Simulation summary

formula & symmetry & functional & theoretical E_g (direct) [eV] & observed \\
\hline
HgHI & P4/nmm, No. 129 & HSE06 & 3.95 & - \\
K₃CuC₄ & Ibam, No. 72 & HSE06 & 4.06 & - \\
HfONH & I4/m, No. 87 & HSE06 & 4.44 & - \\
CaZnO2 & R-3m & HSE06 & 4.74 & - \\
Zn4GaAsS4 & I-4 & HSE06 & 2.48 & - \\
hexagonal sodium bismuthide & P6₃/mmc, No. 194 & HSE06 & 0.22 & Na3Bi (6-layer polytype, P63/mmc): band gap = 0.07 eV (film, 3 layers, 4.5 K, scanning tunnelling spectroscopy) \\
LiAlSiI3Br5 & P213 & HSE06 & 4.07 & - \\
Ge2SeS & Pmn21 & HSE06 & 1.61 & Ge2SeS (alloy, Pnma): smallest direct gap = 1.38 eV (polarised absorption and photoreflectance) \\